Q: What does r2SCAN meta-GGA give for As$_3$B$_6$NP$_2$ [P3m1, No. 156]?
A: The volume per atom is 11.8 Å3/atom.

Q: What does rVV10 give for Ga4TeSeS2 [P3m1] (+1.5% biaxial strain in the (0001) plane)?
A: The volume per atom is 25.9 Å3/atom.

Task: estimate the GGA-PBEsol result for zinc-blende ZrC [F-43m].
Answer: volume per atom 16.0 Å3/atom
In experiments on ZrC (Fm-3m), the volume is 12.98 Å³/atom (298 K, diffraction).

Task: estimate the PET-OMat-S (machine-learned potential) result for K2Br3 [R-3c].
Answer: volume per atom 40.1 Å3/atom

Q: What does EAM (force field) give for Cu$_5$Ni$_3$Pt$_2$ [C2/m, No. 12] (under uniaxial strain of +1.5% in the [100] direction)?
A: The volume per atom is 11.6 Å3/atom.

Task: estimate the PET-OMat-S (machine-learned potential) result for WC-type MoN [P$\bar{6}$m2, No. 187].
Answer: volume per atom 10.2 Å3/atom
As measured, MoN (P63mc) has a volume of 10.01 Å³/atom (diffraction).

Task: estimate the PET-OMat-S (machine-learned potential) result for GeSi [Imm2, No. 44] ((001) biaxial strain, ε = -1.5%).
Answer: volume per atom 22.7 Å3/atom

Task: estimate the GGA-PBE result for C$_2$Ge$_3$Si$_5$ [I$\bar{4}$m2, No. 119].
Answer: volume per atom 16.8 Å3/atom

Q: What does GGA-PBEsol give for PdSnTh [F$\bar{4}$3m, No. 216]?
A: The volume per atom is 25.2 Å3/atom.

Q: What does PBE+U give for Ag$_2$Cr$_3$NiO$_8$ [R$\bar{3}$m, No. 166]?
A: The volume per atom is 11.8 Å3/atom.

Q: What does r2SCAN meta-GGA give for CSW [C2/m, No. 12] (external pressure of 5 GPa)?
A: The volume per atom is 11.6 Å3/atom.

Task: estimate the PET-OMat-S (machine-learned potential) result for Si$_4$TaTi$_3$ [Pmmm, No. 47] ((100) biaxial strain, ε = +1%).
Answer: volume per atom 15.2 Å3/atom

Task: estimate the PET-OMAD-S (machine-learned potential) result for AgHgNaTe$_2$ [P$\bar{4}$m2, No. 115].
Answer: volume per atom 29.7 Å3/atom

Q: What does GGA-PBEsol give for Pb$_2$S$_2$SeSn [Imm2, No. 44] ((001) biaxial strain, ε = -3%)?
A: The volume per atom is 24.9 Å3/atom.

Task: estimate the r2SCAN+rVV10 result for BaSnS2 [P21/c] (+1% uniaxial strain along [010]).
Answer: volume per atom 29.0 Å3/atom
Measurements on unstrained BaSnS2 (P21/c) find a volume of 28.57 Å³/atom (diffraction).

Task: estimate the GGA-PBE result for AlCuIr [C2/m, No. 12] (external pressure of 8 GPa).
Answer: volume per atom 13.0 Å3/atom

Q: What does PET-OMat-S (machine-learned potential) give for HfO$_4$Ti [I$\bar{4}$m2, No. 119]?
A: The volume per atom is 12.9 Å3/atom.

Q: What does PET-OMat-S (machine-learned potential) give for AlIn$_6$Sb$_7$ [R3, No. 146] ((0001) biaxial strain, ε = -2.4%)?
A: The volume per atom is 34.3 Å3/atom.

Q: What does MACE-MPA-0 (machine-learned potential) give for AlGaP$_2$ [P3m1, No. 156]?
A: The volume per atom is 20.9 Å3/atom.

Q: What does PET-OMat-S (machine-learned potential) give for La$_7$Pd$_3$ [P6$_3$mc, No. 186]?
A: The volume per atom is 31.1 Å3/atom.

Q: What does GGA-PBEsol give for cubic F$_6$MnRb$_2$ ((111) biaxial strain, ε = -1.6%)?
A: The volume per atom is 16.5 Å3/atom.
In experiments on unstrained F6MnRb2 (Fm-3m), the volume is 16.64 Å³/atom (diffraction).

Task: estimate the PBE+D3(BJ) result for AgCu5AlSn [R3m].
Answer: volume per atom 14.1 Å3/atom

Task: estimate the GGA-PBE result for GeNi$_2$Si [Pmc2$_1$, No. 26].
Answer: volume per atom 13.0 Å3/atom

Q: What does SevenNet-0 (machine-learned potential) give for InFe3O6 [R3]?
A: The volume per atom is 11.3 Å3/atom.

Task: estimate the GGA-PBEsol result for BiCsO$_6$Zr$_2$ [P4/mmm, No. 123].
Answer: volume per atom 14.3 Å3/atom

Task: estimate the SevenNet-l3i5+D3(BJ) (machine-learned potential) result for In3AlP4 [P3m1].
Answer: volume per atom 24.2 Å3/atom

Task: estimate the r2SCAN meta-GGA result for GeTa [F$\bar{4}$3m, No. 216].
Answer: volume per atom 24.6 Å3/atom

Q: What does PET-OMAD-S (machine-learned potential) give for Ag$_2$HfMoO$_6$ [R$\bar{3}$, No. 148]?
A: The volume per atom is 11.9 Å3/atom.

Task: estimate the GGA-PBE result for Ge$_2$O$_6$W [C222, No. 21].
Answer: volume per atom 20.6 Å3/atom

Q: What does PET-OMAD-S (machine-learned potential) give for Ge$_5$Hf$_3$Sn$_2$ [R3m, No. 160]?
A: The volume per atom is 27.8 Å3/atom.

Task: estimate the PET-OMat-S (machine-learned potential) result for N$_2$VW [P4/mmm, No. 123] (external pressure of 2.5 GPa).
Answer: volume per atom 9.6 Å3/atom

Q: What does WC give for hcp Re?
A: The volume per atom is 14.6 Å3/atom.
In the lab, Re (P63/mmc) shows a volume of 14.71 Å³/atom (diffraction).